First-principles data

1. V3Mn8Ga (P3m1): r2SCAN mean Bader basin volume (V) 12.1 Å³, mean Bader basin volume (Mn) 13.4 Å³, mean Bader basin volume (Ga) 15.6 Å³
2. Pd2Te3 (Cmcm): r²SCAN+rVV10 theoretical band gap 0.3 eV
3. KNa2Tl3Cl6 (C2/m): r²SCAN+rVV10 shifted to the HSE06 gap refractive index at 589 nm (at 50° from a) 1.90, refractive index at 589 nm (along b) 1.90, refractive index at 589 nm (at 34° from c) 1.93
4. gamma-Au5Zn8: r2SCAN volume 15 Å³ per atom [experiment: volume 15.32 Å³/atom (diffraction)]
5. Ba3SrCa5 (P63/mcm): r2SCAN field gradient Vzz (Ba) -1.89 ×10²¹ V/m², field gradient's asymmetry (Ba) 0.70, quadrupole coupling size (Ba) 10.8 MHz, highest NQR line (Ba) 5.83 MHz, field gradient Vzz (Sr) 2.76 ×10²¹ V/m², field gradient's asymmetry (Sr) 0.07
6. Mg3TaRh4 (R-3m): r2SCAN nearest neighbours (Ta–Rh) 2.59 Å, nearest neighbours (Mg–Rh) 2.65 Å
7. La5Sb4Te (Immm): r²SCAN+rVV10 (remark: metallic, and in good metals electrons carry most of the heat) bulk over shear modulus 1.75, longitudinal sound speed 4.04 km/s, transverse sound speed 2.30 km/s, mean sound speed 2.56 km/s, Debye temperature 234 K, minimum lattice thermal conductivity 0.45 W/(m K)
8. AgCrO2F2 (P21/m): r²SCAN+U Curie Weiss temperature -24 K
9. Tc3Pd (P63/mmc): r2SCAN quadrupole coupling size (Pd) 18.6 MHz, highest NQR line (Pd) 5.58 MHz
10. CaBr2·H2O (Pnma): HSE06 theoretical least direct gap 5.58 eV, theoretical band gap with spin-orbit coupling 5.45 eV, theoretical least direct gap with spin-orbit coupling 5.45 eV
11. C18H20CuN6O10 (P-1): HSE06 sizes of the largest moments within atomic spheres (Cu) 0.74 μB
12. CaWON2 (P1): r2SCAN nearest neighbours (W–N) 1.77 Å, nearest neighbours (W–O) 1.93 Å, nearest neighbours (Ca–O) 2.31 Å
13. Li6CoBr6Cl2 (R-3m): r²SCAN+U volume 21 Å³ per atom
14. Ce7Rh3 (P63mc): r2SCAN states at the Fermi level 1.74 per eV per atom
15. CoGa2F9 (C2/m): HSE06 theoretical least direct gap 4.15 eV
16. SrMg6Al2 (P4/mmm): r2SCAN (remark: metallic, and in good metals electrons carry most of the heat) electronic thermal conductivity by Wiedemann Franz at 300 K 69 W/(m K), bulk over shear modulus 1.62, longitudinal sound speed 5.81 km/s, transverse sound speed 3.38 km/s, mean sound speed 3.75 km/s, Debye temperature 385 K, minimum lattice thermal conductivity 0.83 W/(m K)